Relaxed structures from a DFT study of B on O's site in SrBi2Ta2O9 (Cmc21)

They can include metastable forms and reference structures, such as a clean host or a free molecule. Learned potentials proposed many of the starting structures, and made any amorphous part.

A periodic cell (BBi36O161Sr18Ta36, charge -2, atomic moments summing to 0.7 μB), relaxed in r2SCAN with forces of up to 0.12 eV/Å left:
252
Lattice="12.5713 8.3291 0 12.5713 -8.3291 0 0 0 -16.6749" pbc="T T T"
Bi 7.553 -1.298 -16.406
Bi 7.478 4.31 -16.389
Bi 17.598 -1.228 -16.301
Bi 4.853 1.494 -16.308
Bi 20.115 1.538 -16.299
Bi 17.584 4.323 -16.347
O 10.531 -2.718 -15.518
O 14.71 -2.688 -15.53
O 2.112 0.085 -15.528
O 23.037 0.071 -15.519
O 10.427 2.841 -15.497
O 14.668 2.868 -15.536
O 10.874 -5.502 -15.408
O 14.406 -5.5 -15.367
O 10.856 0.04 -15.397
O 14.258 0.065 -15.396
O 10.838 5.6 -15.401
O 14.249 5.613 -15.4
O 6.196 -0.08 -15.337
O 6.179 2.973 -15.278
O 18.902 -2.597 -15.171
O 6.319 -2.777 -15.138
O 18.849 0.12 -15.119
O 18.831 2.853 -15.132
O 8.581 -1.167 -14.197
O 21.202 1.75 -14.15
O 12.557 -7.16 -14.096
O 12.593 -1.623 -14.058
O 16.51 -0.963 -14.117
O 12.549 3.911 -14.093
O 16.489 4.543 -14.109
Ta 10.491 -6.927 -14.012
Sr 12.58 -4.161 -14.004
Ta 10.402 -1.377 -14.022
Ta 14.659 -1.372 -14.007
Ta 2.203 1.401 -13.996
Sr 12.53 1.386 -13.966
Ta 10.422 4.173 -14.002
Ta 14.633 4.174 -14.012
O 8.596 4.572 -14.047
Sr 12.56 6.97 -13.999
B 4.415 1.589 -13.863
Bi 6.934 1.332 -13.689
Bi 7.507 -4.309 -13.604
Bi 20.104 -1.55 -13.573
Bi 4.981 -1.612 -13.534
Bi 17.566 1.241 -13.541
Bi 17.382 -4.374 -13.374
O 14.722 -2.872 -12.755
O 2.079 -0.09 -12.754
O 14.659 2.691 -12.755
O 10.462 -2.852 -12.732
O 23.059 -0.066 -12.733
O 10.439 2.722 -12.696
O 10.86 -5.59 -12.618
O 14.291 -5.604 -12.613
O 14.274 -0.062 -12.607
O 10.779 -0.049 -12.613
O 10.867 5.513 -12.619
O 14.224 5.49 -12.624
O 6.291 -2.907 -12.365
O 18.858 -0.039 -12.354
O 18.842 2.697 -12.357
O 18.859 -2.729 -12.252
O 6.171 -0.185 -12.215
O 6.34 2.945 -12.126
O 3.912 -1.833 -11.395
O 16.508 1.038 -11.354
O 8.612 -4.541 -11.292
O 16.494 -4.497 -11.257
O 12.582 -3.899 -11.319
O 21.193 -1.675 -11.302
O 12.571 1.61 -11.302
O 12.585 7.186 -11.286
Sr 12.574 -6.956 -11.235
Ta 10.438 -4.17 -11.235
Ta 14.606 -4.162 -11.214
Sr 12.537 -1.364 -11.215
Ta 23.029 -1.398 -11.234
Ta 10.383 1.372 -11.223
Ta 14.654 1.38 -11.231
Sr 12.535 4.131 -11.207
Ta 14.644 6.919 -11.235
O 8.579 1.002 -11.095
Bi 7.539 -1.171 -10.793
Bi 17.642 -1.231 -10.811
Bi 20.094 1.558 -10.804
Bi 7.519 4.346 -10.806
Bi 17.603 4.325 -10.773
Bi 5.013 1.597 -10.701
O 10.468 -2.696 -9.954
O 14.656 -2.677 -9.956
O 2.151 0.084 -9.977
O 23.067 0.09 -9.961
O 14.672 2.87 -9.97
O 10.462 2.858 -9.932
O 10.904 -5.489 -9.845
O 14.247 -5.493 -9.831
O 10.892 0.053 -9.832
O 14.282 0.064 -9.825
O 10.849 5.606 -9.832
O 14.261 5.612 -9.834
O 6.286 -2.679 -9.579
O 18.881 0.084 -9.581
O 18.846 2.859 -9.573
O 18.815 -2.707 -9.529
O 6.258 0.083 -9.513
O 6.343 2.867 -9.482
O 3.945 1.784 -8.569
O 21.207 1.777 -8.56
O 16.517 4.545 -8.564
O 12.596 -7.194 -8.522
Ta 10.474 -6.921 -8.467
Ta 14.663 -6.935 -8.452
O 12.573 -1.626 -8.502
Ta 10.467 -1.364 -8.454
O 8.628 -0.995 -8.518
O 16.522 -0.998 -8.492
O 12.579 3.93 -8.509
Ta 14.671 4.177 -8.454
Sr 12.568 -4.137 -8.414
Ta 14.679 -1.364 -8.445
Sr 12.559 1.405 -8.437
Ta 10.457 4.179 -8.439
O 8.629 4.57 -8.398
Sr 12.566 6.944 -8.429
Bi 7.534 -4.349 -8
Bi 17.619 -4.311 -7.989
Bi 5.051 -1.558 -8.007
Bi 20.132 -1.589 -7.985
Bi 7.539 1.233 -8.024
Bi 17.604 1.178 -7.989
O 10.462 -2.855 -7.179
O 14.689 -2.858 -7.183
O 2.136 -0.085 -7.188
O 23.042 -0.069 -7.187
O 10.472 2.7 -7.16
O 14.692 2.694 -7.189
O 10.894 -5.607 -7.068
O 14.285 -5.613 -7.055
O 14.254 -0.05 -7.051
O 10.914 5.509 -7.053
O 14.278 5.5 -7.054
O 10.879 -0.05 -7.05
O 6.305 -2.867 -6.799
O 18.842 -2.86 -6.769
O 6.271 -0.075 -6.794
O 18.883 -0.097 -6.78
O 6.31 2.697 -6.778
O 18.848 2.677 -6.793
O 8.631 -4.558 -5.783
O 16.53 -4.538 -5.764
O 12.582 -3.925 -5.75
O 21.206 -1.763 -5.801
O 16.519 1.003 -5.787
Ta 10.477 -4.178 -5.681
Ta 14.688 -4.174 -5.676
O 3.957 -1.78 -5.746
Sr 12.575 -1.401 -5.657
O 8.631 0.992 -5.74
Ta 10.472 1.373 -5.669
Ta 14.671 1.379 -5.678
O 12.577 1.638 -5.736
Ta 10.48 6.93 -5.682
Ta 14.682 6.925 -5.673
O 12.582 7.199 -5.74
Sr 12.579 -6.945 -5.649
Sr 12.573 4.153 -5.65
Bi 5.042 1.551 -5.25
Bi 7.559 -1.193 -5.231
Bi 17.612 -1.214 -5.203
Bi 20.111 1.566 -5.214
Bi 7.54 4.328 -5.218
Bi 17.601 4.352 -5.21
O 10.485 -2.711 -4.403
O 14.697 -2.689 -4.407
O 2.123 0.083 -4.41
O 23.029 0.082 -4.406
O 10.455 2.851 -4.389
O 14.68 2.862 -4.414
O 10.884 -5.498 -4.287
O 14.275 -5.49 -4.277
O 10.898 0.053 -4.276
O 14.273 0.064 -4.275
O 10.873 5.614 -4.282
O 14.264 5.613 -4.278
O 6.309 2.849 -4.05
O 6.308 -2.681 -4.014
O 18.851 -2.687 -4.019
O 6.268 0.089 -4.049
O 18.868 0.101 -4.006
O 18.85 2.876 -4.016
O 12.579 -7.181 -2.986
O 12.588 -1.635 -2.98
O 8.645 -1.051 -3.048
O 16.521 -0.991 -2.991
O 3.955 1.768 -3.017
O 21.203 1.78 -2.998
O 12.566 3.923 -2.975
O 16.519 4.516 -3.023
O 8.625 4.561 -2.994
Ta 10.482 -6.927 -2.9
Ta 14.681 -6.927 -2.901
Sr 12.581 -4.156 -2.877
Ta 10.484 -1.377 -2.902
Ta 14.672 -1.368 -2.899
Sr 12.568 1.404 -2.867
Ta 10.469 4.181 -2.894
Ta 14.672 4.177 -2.897
Sr 12.574 6.956 -2.869
Bi 17.606 -4.37 -2.454
Bi 5.055 -1.535 -2.474
Bi 7.552 1.242 -2.45
Bi 7.533 -4.355 -2.439
Bi 20.11 -1.556 -2.423
Bi 17.588 1.204 -2.409
O 10.506 -2.853 -1.616
O 14.679 -2.854 -1.633
O 2.113 -0.083 -1.633
O 23.058 -0.068 -1.631
O 10.454 2.709 -1.608
O 14.66 2.691 -1.637
O 10.891 -5.603 -1.506
O 14.273 -5.622 -1.498
O 10.876 -0.058 -1.503
O 14.258 -0.06 -1.497
O 10.881 5.502 -1.505
O 14.27 5.491 -1.502
O 6.353 -0.167 -1.357
O 6.37 2.726 -1.309
O 6.266 -2.895 -1.245
O 18.82 -2.857 -1.238
O 18.86 -0.093 -1.22
O 18.845 2.681 -1.227
O 16.525 -4.542 -0.305
O 21.196 -1.704 -0.285
O 8.617 0.986 -0.258
O 8.629 -4.525 -0.215
O 12.612 -3.961 -0.162
O 3.945 -1.781 -0.214
O 16.505 1.039 -0.238
O 12.554 1.632 -0.185
O 12.572 7.185 -0.192
Sr 12.597 -6.949 -0.069
Ta 10.474 -4.186 -0.12
Ta 14.689 -4.164 -0.131
Sr 12.563 -1.408 -0.079
Ta 10.449 1.372 -0.111
Ta 14.655 1.378 -0.114
Sr 12.552 4.154 -0.086
Ta 10.469 6.932 -0.12
Ta 14.675 6.928 -0.116

A periodic cell (BBi36O161Sr18Ta36, atomic moments summing to 0.6 μB), relaxed in r2SCAN:
252
Lattice="12.5713 8.3291 0 12.5713 -8.3291 0 0 0 -16.6749" pbc="T T T"
Bi 7.529 4.305 -16.492
Bi 7.496 -1.201 -16.389
Bi 17.623 -1.13 -16.424
Bi 20.15 1.59 -16.283
Bi 17.605 4.357 -16.297
Bi 4.804 1.617 -16.133
O 10.416 -2.676 -15.524
O 14.671 -2.696 -15.506
O 2.206 0.083 -15.516
O 23.022 0.082 -15.528
O 10.471 2.853 -15.52
O 14.703 2.855 -15.522
O 10.863 -5.48 -15.398
O 14.372 -5.5 -15.381
O 14.294 0.049 -15.39
O 10.896 0.06 -15.405
O 10.883 5.612 -15.41
O 14.291 5.614 -15.395
O 18.881 -2.623 -15.191
O 18.874 0.117 -15.152
O 6.217 3.055 -15.245
O 6.308 -2.666 -15.118
O 6.261 0.118 -15.13
O 18.847 2.876 -15.099
O 12.53 -7.157 -14.071
O 12.549 -1.651 -14.072
O 16.547 -1.096 -14.09
O 8.651 -0.873 -14.066
O 21.198 1.789 -14.147
O 12.594 3.92 -14.096
O 16.525 4.544 -14.107
O 8.644 4.577 -14.1
Ta 10.502 -6.932 -14.009
Sr 12.608 -4.201 -13.976
Ta 10.509 -1.381 -14.01
Ta 14.693 -1.377 -14
Ta 2.277 1.403 -13.973
Sr 12.583 1.407 -13.99
Ta 10.469 4.185 -14.022
Ta 14.672 4.177 -14.008
Sr 12.592 6.976 -14.001
Bi 17.586 -3.951 -13.904
Bi 7.585 1.037 -13.57
Bi 7.564 -4.366 -13.517
Bi 5.017 -1.582 -13.515
Bi 20.198 -1.607 -13.528
Bi 17.644 1.176 -13.538
B 4.335 1.724 -13.481
O 5.46 2.247 -12.921
O 14.696 -2.858 -12.723
O 10.394 -2.847 -12.742
O 1.99 -0.13 -12.74
O 22.989 -0.089 -12.739
O 10.477 2.701 -12.745
O 14.7 2.685 -12.743
O 10.837 -5.605 -12.613
O 14.27 -5.586 -12.604
O 14.27 -0.057 -12.621
O 10.909 -0.05 -12.618
O 10.902 5.505 -12.63
O 14.261 5.481 -12.605
O 18.899 -3.004 -12.45
O 6.293 -2.924 -12.311
O 6.349 -0.213 -12.336
O 18.895 -0.146 -12.342
O 18.857 2.64 -12.333
O 8.622 0.99 -11.363
Sr 12.578 -6.946 -11.254
O 8.613 -4.578 -11.314
O 12.521 -3.915 -11.309
O 3.943 -1.767 -11.337
O 21.197 -1.845 -11.346
O 16.523 0.967 -11.301
O 12.579 1.633 -11.291
O 12.537 7.178 -11.255
Ta 10.478 -4.172 -11.227
Ta 14.704 -4.201 -11.222
Sr 12.578 -1.405 -11.197
Ta 10.471 1.373 -11.242
Ta 14.674 1.377 -11.23
Sr 12.57 4.149 -11.214
Ta 10.497 6.927 -11.232
Ta 14.67 6.932 -11.245
O 16.507 -4.57 -11.101
Bi 17.604 4.311 -10.759
Bi 7.537 -1.251 -10.733
Bi 17.584 -1.182 -10.731
Bi 20.136 1.57 -10.745
Bi 7.635 4.392 -10.657
Bi 4.862 1.548 -10.585
O 14.623 -2.69 -9.96
O 2.134 0.084 -9.969
O 22.985 0.076 -9.961
O 10.441 2.851 -9.97
O 14.693 2.86 -9.964
O 10.429 -2.692 -9.95
O 10.865 -5.507 -9.833
O 14.202 -5.506 -9.833
O 10.855 0.054 -9.839
O 14.26 0.059 -9.839
O 10.86 5.596 -9.842
O 14.259 5.603 -9.835
O 18.883 -2.655 -9.569
O 6.306 2.85 -9.621
O 18.852 2.868 -9.556
O 6.283 -2.707 -9.546
O 6.255 0.042 -9.513
O 18.865 0.105 -9.546
O 16.52 -1.012 -8.59
O 3.914 1.786 -8.551
O 8.623 4.549 -8.61
O 12.569 -7.218 -8.532
Ta 10.452 -6.925 -8.456
O 12.56 -1.613 -8.511
Ta 14.664 -1.377 -8.463
O 8.614 -0.999 -8.49
O 21.18 1.769 -8.529
O 12.545 3.915 -8.53
Ta 14.687 4.187 -8.461
O 16.527 4.532 -8.533
Ta 14.598 -6.93 -8.445
Sr 12.559 -4.131 -8.439
Ta 10.464 -1.368 -8.445
Sr 12.572 1.388 -8.43
Ta 10.5 4.165 -8.446
Sr 12.56 6.932 -8.429
Bi 7.539 -4.321 -7.97
Bi 17.615 -4.307 -7.983
Bi 5.041 -1.554 -7.975
Bi 20.119 -1.509 -7.95
Bi 7.552 1.196 -7.983
Bi 17.603 1.241 -7.97
O 10.462 -2.859 -7.183
O 14.681 -2.851 -7.189
O 2.11 -0.081 -7.183
O 23.026 -0.081 -7.187
O 10.436 2.692 -7.184
O 14.669 2.7 -7.192
O 10.887 -5.614 -7.063
O 14.248 -5.61 -7.059
O 14.279 -0.052 -7.064
O 10.876 -0.049 -7.052
O 10.851 5.493 -7.058
O 14.262 5.495 -7.062
O 6.309 -2.854 -6.774
O 18.856 -2.853 -6.79
O 6.263 -0.076 -6.77
O 18.865 -0.076 -6.78
O 6.307 2.694 -6.819
O 18.845 2.697 -6.779
O 8.631 -4.55 -5.772
O 16.523 -4.534 -5.826
O 3.947 -1.775 -5.762
O 21.19 -1.745 -5.77
O 8.62 1.003 -5.777
O 16.524 1.021 -5.775
O 12.567 7.185 -5.754
Ta 10.482 -4.174 -5.676
Ta 14.676 -4.169 -5.678
O 12.581 -3.914 -5.75
Sr 12.578 -1.39 -5.655
Ta 10.468 1.376 -5.667
Ta 14.67 1.384 -5.68
O 12.567 1.637 -5.748
Ta 10.476 6.941 -5.667
Ta 14.673 6.928 -5.673
Sr 12.57 -6.949 -5.634
Sr 12.574 4.156 -5.644
Bi 7.549 -1.199 -5.189
Bi 17.591 -1.19 -5.179
Bi 5.041 1.56 -5.236
Bi 20.133 1.59 -5.196
Bi 7.549 4.356 -5.209
Bi 17.596 4.361 -5.188
O 10.477 -2.699 -4.407
O 14.706 -2.694 -4.407
O 2.113 0.08 -4.404
O 23.038 0.091 -4.405
O 10.451 2.865 -4.405
O 14.682 2.862 -4.41
O 10.888 -5.49 -4.281
O 14.283 -5.488 -4.285
O 10.878 0.061 -4.279
O 14.274 0.063 -4.287
O 10.882 5.618 -4.281
O 14.267 5.612 -4.282
O 6.299 2.881 -4.058
O 6.302 -2.674 -3.992
O 18.85 -2.672 -4.01
O 6.268 0.112 -4.016
O 18.873 0.117 -4.008
O 18.851 2.879 -3.996
O 12.588 -7.165 -2.976
O 12.586 -1.626 -2.982
O 8.638 -1.038 -3.022
O 16.527 -0.992 -3.007
O 3.961 1.792 -3.026
O 21.209 1.78 -3.004
O 12.577 3.922 -2.974
O 16.529 4.534 -3.014
O 8.634 4.576 -2.994
Ta 10.488 -6.915 -2.886
Ta 14.69 -6.92 -2.898
Sr 12.582 -4.15 -2.873
Ta 10.482 -1.375 -2.898
Ta 14.677 -1.367 -2.899
Sr 12.579 1.404 -2.876
Ta 10.483 4.187 -2.895
Ta 14.678 4.186 -2.893
Sr 12.588 6.966 -2.862
Bi 17.617 -4.344 -2.459
Bi 20.138 -1.524 -2.456
Bi 7.547 -4.315 -2.412
Bi 5.046 -1.532 -2.422
Bi 7.55 1.248 -2.426
Bi 17.621 1.279 -2.448
O 10.495 -2.852 -1.621
O 14.679 -2.84 -1.62
O 2.134 -0.07 -1.626
O 23.066 -0.073 -1.635
O 10.468 2.708 -1.623
O 14.695 2.7 -1.627
O 10.888 -5.6 -1.493
O 14.285 -5.601 -1.498
O 10.883 -0.051 -1.506
O 14.275 -0.053 -1.502
O 10.902 5.505 -1.505
O 14.283 5.503 -1.505
O 6.339 -0.137 -1.292
O 18.888 -0.056 -1.262
O 6.419 2.805 -1.317
O 6.311 -2.851 -1.209
O 18.841 -2.807 -1.246
O 18.849 2.709 -1.225
O 21.21 -1.732 -0.279
O 8.623 -4.529 -0.229
O 16.532 -4.494 -0.213
O 12.582 -3.931 -0.152
O 3.969 -1.784 -0.23
O 8.629 1.03 -0.231
O 16.53 1.01 -0.236
O 12.591 1.633 -0.189
O 12.601 7.206 -0.172
Ta 10.469 -4.17 -0.108
Ta 14.667 -4.169 -0.112
Ta 2.124 -1.385 -0.106
Sr 12.581 -1.397 -0.098
Ta 10.477 1.377 -0.119
Ta 14.674 1.382 -0.118
Sr 12.586 4.163 -0.091
Ta 10.482 6.936 -0.121
Sr 12.608 -6.936 -0.049

A periodic cell (BBi36O161Sr18Ta36, charge +2, atomic moments summing to 0.6 μB), relaxed in r2SCAN:
252
Lattice="12.5713 8.3291 0 12.5713 -8.3291 0 0 0 -16.6749" pbc="T T T"
Bi 17.6 -1.074 -16.456
Bi 7.493 -1.188 -16.399
Bi 5.04 1.699 -16.416
Bi 7.618 4.402 -16.427
Bi 20.103 1.607 -16.347
Bi 17.602 4.368 -16.311
O 10.424 -2.684 -15.516
O 14.657 -2.722 -15.505
O 2.231 0.075 -15.509
O 23.064 0.083 -15.512
O 10.472 2.85 -15.527
O 14.704 2.857 -15.522
O 10.865 -5.501 -15.398
O 14.339 -5.516 -15.41
O 14.327 0.041 -15.396
O 10.901 0.056 -15.414
O 10.892 5.606 -15.424
O 14.292 5.615 -15.401
O 6.231 3.118 -15.253
O 18.91 -2.558 -15.223
O 6.28 0.17 -15.165
O 18.847 0.155 -15.174
O 6.302 -2.646 -15.121
O 18.84 2.893 -15.109
O 8.644 4.6 -14.187
O 12.606 -7.175 -14.067
O 12.558 -1.641 -14.081
O 16.572 -1.172 -14.116
O 8.651 -0.861 -14.081
O 21.164 1.752 -14.108
O 12.581 3.928 -14.097
O 16.525 4.561 -14.103
Ta 14.598 -6.98 -14.038
Sr 12.605 -4.169 -13.986
Bi 17.579 -3.81 -13.99
Ta 10.53 -1.372 -14.016
Ta 14.703 -1.382 -14.009
Sr 12.594 1.405 -14
Ta 22.994 1.41 -14.021
Ta 10.47 4.175 -14.027
Ta 14.672 4.176 -14.01
Sr 12.557 6.924 -13.995
Bi 7.617 1.001 -13.567
B 4.28 1.724 -13.56
Bi 7.545 -4.331 -13.522
Bi 5.006 -1.609 -13.512
Bi 20.21 -1.547 -13.508
Bi 17.643 1.212 -13.541
O 5.28 2.258 -12.973
O 10.421 -2.844 -12.751
O 10.451 2.699 -12.752
O 14.702 2.682 -12.75
O 14.701 -2.863 -12.73
O 2.001 -0.15 -12.748
O 23.011 -0.079 -12.748
O 10.869 -5.618 -12.64
O 14.414 -5.611 -12.64
O 14.299 -0.065 -12.629
O 10.913 -0.05 -12.626
O 10.872 5.5 -12.635
O 14.255 5.471 -12.602
O 18.897 -2.987 -12.502
O 18.891 -0.124 -12.35
O 6.279 -2.919 -12.322
O 6.336 -0.191 -12.344
O 18.851 2.655 -12.346
O 21.182 -1.825 -11.359
O 8.631 0.969 -11.367
O 8.628 -4.572 -11.348
O 12.546 -3.956 -11.346
O 3.942 -1.773 -11.343
O 16.529 0.981 -11.291
O 12.579 1.63 -11.31
O 12.531 7.174 -11.266
Sr 12.571 -6.938 -11.226
Ta 10.488 -4.175 -11.239
Ta 14.738 -4.186 -11.212
Sr 12.587 -1.414 -11.204
Ta 10.478 1.37 -11.244
Ta 14.676 1.379 -11.232
Sr 12.559 4.146 -11.216
Ta 10.495 6.932 -11.231
Ta 14.665 6.922 -11.238
O 16.536 -4.537 -11.054
Bi 20.132 1.576 -10.75
Bi 7.536 -1.237 -10.72
Bi 17.569 -1.164 -10.723
Bi 17.583 4.317 -10.738
Bi 7.623 4.406 -10.654
Bi 4.874 1.544 -10.513
O 10.466 -2.704 -9.96
O 14.617 -2.687 -9.961
O 2.135 0.084 -9.974
O 22.988 0.079 -9.964
O 10.445 2.845 -9.973
O 14.684 2.861 -9.967
O 10.864 -5.511 -9.844
O 14.218 -5.513 -9.846
O 10.868 0.05 -9.846
O 14.258 0.06 -9.843
O 10.85 5.601 -9.848
O 14.249 5.601 -9.834
O 18.874 -2.647 -9.569
O 6.32 2.851 -9.597
O 18.849 2.873 -9.559
O 6.275 -2.701 -9.545
O 6.253 0.052 -9.498
O 18.864 0.114 -9.549
O 16.52 -1.008 -8.6
O 8.615 4.546 -8.629
O 12.568 -7.213 -8.535
Ta 10.442 -6.92 -8.454
O 12.566 -1.608 -8.505
Ta 10.47 -1.367 -8.452
Ta 14.662 -1.371 -8.46
O 8.617 -1.008 -8.521
O 3.921 1.765 -8.529
O 21.171 1.773 -8.536
O 12.539 3.918 -8.529
Ta 10.496 4.165 -8.452
Ta 14.678 4.186 -8.458
O 16.521 4.535 -8.539
Ta 14.586 -6.93 -8.444
Sr 12.56 -4.13 -8.444
Sr 12.569 1.389 -8.43
Sr 12.552 6.932 -8.425
Bi 7.541 -4.311 -7.974
Bi 17.616 -4.288 -7.971
Bi 5.031 -1.547 -7.966
Bi 20.12 -1.491 -7.955
Bi 7.564 1.207 -7.961
Bi 17.6 1.257 -7.977
O 10.459 -2.854 -7.187
O 14.688 -2.849 -7.19
O 2.098 -0.081 -7.185
O 23.019 -0.076 -7.188
O 10.425 2.699 -7.185
O 14.667 2.7 -7.192
O 10.88 -5.608 -7.07
O 14.25 -5.604 -7.065
O 14.283 -0.05 -7.064
O 10.863 -0.046 -7.06
O 10.84 5.493 -7.064
O 14.258 5.495 -7.062
O 6.31 -2.846 -6.771
O 18.858 -2.842 -6.795
O 6.267 -0.075 -6.758
O 18.865 -0.065 -6.786
O 6.312 2.704 -6.805
O 18.841 2.708 -6.781
O 8.623 -4.546 -5.781
O 16.525 -4.53 -5.812
O 3.944 -1.774 -5.767
O 21.184 -1.745 -5.775
O 8.615 1.011 -5.767
O 16.525 1.022 -5.773
O 12.565 1.637 -5.751
O 12.559 7.185 -5.753
Ta 10.475 -4.167 -5.681
Ta 14.672 -4.164 -5.68
O 12.573 -3.911 -5.747
Sr 12.57 -1.386 -5.657
Ta 23.043 -1.388 -5.671
Ta 10.469 1.379 -5.668
Ta 14.671 1.385 -5.683
Ta 14.668 6.93 -5.676
Sr 12.563 -6.944 -5.634
Sr 12.568 4.159 -5.647
Bi 7.548 -1.205 -5.204
Bi 17.589 -1.181 -5.201
Bi 5.04 1.581 -5.228
Bi 20.134 1.596 -5.208
Bi 7.566 4.365 -5.22
Bi 17.596 4.361 -5.203
O 10.452 -2.694 -4.403
O 14.696 -2.692 -4.406
O 2.109 0.079 -4.403
O 23.023 0.087 -4.402
O 10.454 2.865 -4.404
O 14.689 2.863 -4.41
O 10.873 -5.491 -4.289
O 14.283 -5.491 -4.295
O 10.869 0.061 -4.282
O 14.271 0.064 -4.29
O 10.873 5.616 -4.287
O 14.262 5.612 -4.286
O 6.303 -2.676 -3.999
O 18.857 -2.664 -4.023
O 6.276 0.111 -4.011
O 18.874 0.116 -4.019
O 6.31 2.897 -4.038
O 18.848 2.881 -4
O 12.576 -7.163 -2.972
O 12.573 -1.62 -2.979
O 8.625 -0.991 -2.987
O 16.53 -0.992 -3.006
O 3.958 1.799 -3.008
O 21.192 1.787 -3.004
O 12.576 3.928 -2.976
O 8.632 4.577 -2.997
O 16.524 4.561 -3.007
Ta 10.472 -6.91 -2.898
Ta 14.688 -6.916 -2.905
Sr 12.572 -4.145 -2.887
Ta 10.477 -1.369 -2.897
Ta 14.677 -1.359 -2.905
Sr 12.576 1.405 -2.879
Ta 10.482 4.189 -2.897
Ta 14.674 4.184 -2.906
Sr 12.579 6.971 -2.88
Bi 17.625 -4.281 -2.492
Bi 20.144 -1.525 -2.479
Bi 7.558 1.223 -2.477
Bi 17.617 1.287 -2.489
Bi 7.549 -4.303 -2.43
Bi 5.018 -1.547 -2.445
O 10.471 -2.844 -1.617
O 14.672 -2.831 -1.623
O 2.131 -0.058 -1.619
O 23.059 -0.057 -1.622
O 10.479 2.712 -1.622
O 14.696 2.71 -1.627
O 10.866 -5.588 -1.506
O 14.267 -5.593 -1.516
O 10.886 -0.044 -1.511
O 14.279 -0.045 -1.51
O 10.898 5.518 -1.51
O 14.271 5.508 -1.512
O 18.871 -2.822 -1.275
O 6.273 -0.067 -1.263
O 18.899 -0.03 -1.278
O 6.323 2.728 -1.295
O 6.313 -2.825 -1.224
O 18.834 2.727 -1.238
O 3.963 -1.785 -0.254
O 16.537 1.016 -0.25
O 8.616 -4.522 -0.226
O 16.527 -4.502 -0.247
O 12.572 -3.932 -0.169
O 21.212 -1.73 -0.25
O 8.627 1.023 -0.231
O 12.602 1.625 -0.184
O 12.605 7.214 -0.171
Sr 12.562 -6.933 -0.13
Ta 10.462 -4.165 -0.115
Ta 14.659 -4.169 -0.136
Sr 12.588 -1.392 -0.112
Ta 10.471 1.374 -0.125
Ta 14.673 1.388 -0.125
Sr 12.582 4.153 -0.1
Ta 10.493 6.939 -0.124
Ta 14.69 6.921 -0.133
